[r2SCAN+rVV10] Nb2PS10(0 0 1) (space group P21212, No. 18), terminated by S over 2 S, from the bulk band edges: ionization energy = 5.38 eV
[HSE06 hybrid DFT] K6HgSe4 (space group P63mc), (10-10) surface, ending in K over 2 K, from the bulk band edges: ionization energy = 3.43 eV
[r2SCAN+rVV10] Sn2Ba3P4(1 0 0) (space group P21/c, No. 14), terminated by Ba (out of BaSn) over half a plane of P, half a plane of P, Sn, 2 Ba, Sn (out of BaSn) and P, from the bulk band edges (remark: The ionisation energy lies outside the usual range, so it may be wrong): ionization energy = 1.67 eV
[r2SCAN meta-GGA] ZnPr2BaO5(1 0 2) (space group I4/mcm, No. 140), terminated by Pr over O, from the bulk band edges (remark: 4f levels left out): ionization energy = 4.23 eV
[HSE06 hybrid DFT] tausonite (STO), (1 0 0) surface plane, terminated by half a plane of TiO2 over SrO, from the bulk band edges: ionization energy = 6.46 eV; vs experiment: SrTiO3 (cubic perovskite, Pm-3m): ionisation energy 7.5 eV ((001) face, photoelectron spectroscopy)
[r2SCAN meta-GGA] MgBa2O3(0 1 0) (space group C2/c, No. 15), terminated by 2 Ba over 2 O, from the bulk band edges: ionization energy = 3.13 eV
[HSE06 hybrid DFT] Sr3BaO4(2 1 0) (space group Pm-3m, No. 221), terminated by BaO (out of BaSrO2) over Sr2O2, from the bulk band edges: ionization energy = 3.46 eV
[HSE06 hybrid DFT] cesium selenocyanate (CsSeCN) (space group Pnma, No. 62), (1 0 0) surface plane, terminated by Se over C (out of CsC), N, Cs (out of CsC) and Se, from the bulk band edges: ionization energy = 7.19 eV
[HSE06 hybrid DFT] manganese chromate (MnCrO4) (space group Cmcm, No. 63), (0 1 1) surface plane, terminated by 4 O over Cr, from the bulk band edges: ionization energy = 7.03 eV
[HSE06 hybrid DFT] Ho2CuS2O14Te2(0 1 0) (space group P-1, No. 2), terminated by O over O and Te, from the bulk band edges (remark: 4f levels left out): ionization energy = 8.36 eV
[r2SCAN+rVV10] Cs(C2HO4)(C2H2O4)·2H2O (space group P-1), (10-1) surface, ending in O over 2 H, from the bulk band edges: ionization energy = 6.62 eV
[HSE06 hybrid DFT] aluminum phosphite (Al2(HPO3)3) (space group P63/m, No. 176), (10-11) surface plane, terminated by H over O and AlPO, from the bulk band edges: ionization energy = 8.79 eV
[HSE06 hybrid DFT] trigonal antimony triiodide(10-11), terminated by I over I and Sb, from the bulk band edges: ionization energy = 6.37 eV
[r2SCAN meta-GGA] Si2BP (space group I-42d), (101) surface, ending in half a plane of Si over P, from the bulk band edges: ionization energy = 5.19 eV
[r2SCAN+rVV10] SrLaGaS4 (space group P21/m), (010) surface, ending in S over SrLaGaS2, from the bulk band edges: ionization energy = 5.98 eV
[r2SCAN+U+rVV10] CoAuF6 (space group P-1), (111) surface, ending in F (out of CoAuF2) over half a plane of F, half a plane of F, CoAuF (out of CoAuF2) and 2 F, from the bulk band edges: ionization energy = 9.65 eV
[r2SCAN+rVV10] potassium hexabromoselenate (K2SeBr6) (space group P4/mnc, No. 128), (1 0 0) surface plane, terminated by half a plane of Br over half a plane of Br and K2SeBr2, from the bulk band edges: ionization energy = 6.84 eV
[r2SCAN meta-GGA] Sr3(BO3)As (space group P63/mmc), (10-11) surface, ending in half a plane of As over Sr, from the bulk band edges: ionization energy = 3.22 eV
[HSE06 hybrid DFT] Sn7TiO16(0 1 0) (space group Immm, No. 71), terminated by 4 O over TiSn7O8, from the bulk band edges: ionization energy = 8.82 eV
[HSE06 hybrid DFT] Al2TeS2(1 1 0) (space group I41md, No. 109), terminated by S over Al, from the bulk band edges: ionization energy = 6.02 eV
[r2SCAN meta-GGA] holmium orthovanadate (HoVO4) (space group I41/amd, No. 141), (1 0 1) surface plane, terminated by Ho over 2 O, from the bulk band edges (remark: 4f levels left out): ionization energy = 6.12 eV
[HSE06 hybrid DFT] FeCaOSe(0 1 3) (space group Pnma, No. 62), terminated by O over Fe, from the bulk band edges: ionization energy = 5.16 eV
[r2SCAN+rVV10] Sr3AlSb3 (space group Cmce), (201) surface, ending in Sr over Sb, Sr, Sb, Al, Sr, Sb and Sr, from the bulk band edges: ionization energy = 3.61 eV
[HSE06 hybrid DFT] Al7BN8(0 2 1) (space group Cm, No. 8), terminated by N over Al4N3, from the bulk band edges: ionization energy = 5.68 eV
[r2SCAN meta-GGA] SrO2 (space group C2/c), (111) surface, ending in O over Sr, O and O, from the bulk band edges: ionization energy = 4.00 eV
[r2SCAN+rVV10] Zn2HgMg2Se5(1 0 0) (space group I-4m2, No. 119), terminated by Zn2HgMg2Se5 over Zn2HgMg2Se5, from the bulk band edges: ionization energy = 5.78 eV
[HSE06 hybrid DFT] Na3AlS3 (space group P21/c), (100) surface, ending in S over Na, from the bulk band edges: ionization energy = 5.85 eV
[HSE06 hybrid DFT] AgB2S4O16(1 0 0) (space group P-1, No. 2), terminated by O over SO2, from the bulk band edges: ionization energy = 9.97 eV
[r2SCAN meta-GGA] Bi2LaO4I(1 0 2) (space group P4/mmm, No. 123), terminated by O over O and LaBi2I, from the bulk band edges: ionization energy = 5.71 eV
[HSE06 hybrid DFT] SbAs3Te6 (space group P21/m), (10-3) surface, ending in Te over AsTe, Sb, half a plane of Te and 2 Te, from the bulk band edges: ionization energy = 4.89 eV
[HSE06 hybrid DFT] Sn3In4O12(3 1 0) (space group P1, No. 1), terminated by SnO3 over In3Sn2O6, from the bulk band edges: ionization energy = 7.53 eV
[HSE06 hybrid DFT] Mn2SrBaO6(10-10) (space group P63/mmc, No. 194), terminated by half a plane of Ba2O2 over 2 O, from the bulk band edges: ionization energy = 5.27 eV